| compound | symmetry | method | theoretical least direct gap [eV] | lab value |
|---|---|---|---|---|
| PdRb2C2 | Pbcn, orthorhombic | HSE06 | 2.64 | PdRb2C2 (P-3m1): smallest direct gap 2.77 eV (powder, diffuse reflectance) |
| Pt2TlS3 | P63mc, hexagonal | r²SCAN+rVV10 | 1.38 | - |
| AgNO2 | Imm2 | HSE06 | 3.37 | - |
| SnKN | P63mc, hexagonal | optB86b-vdW | 1.24 | - |
| defect stannite Ga2ZnSe4 | I-42m, tetragonal | HSE06 | 2.09 | band gap 2.32 eV (defective stannite, single crystal, 298 K, optical absorption) |
| MgCs4IBr5 | Cc, monoclinic | r2SCAN | 4.30 | - |
| CsIF | I4/mmm | r2SCAN | 2.28 | - |
| CuAsTe2 | P63mc, hexagonal | PBE | 0.34 | - |
| CdSbBr2 | P-3m1 | HSE06 | 1.14 | - |
| TaLiO2 | P63/mmc, hexagonal | HSE06 | 2.71 | - |
| Rb4BaBi2 | R3m | HSE06 | 0.85 | - |
| Co2KO4H | P-3m1, trigonal | HSE06 | 4.19 | - |